Calculated properties

monoclinic indium monoselenide by r2SCAN+D3(BJ) => bulk modulus 29 GPa [observed: bulk modulus 44 GPa (equation-of-state fit)]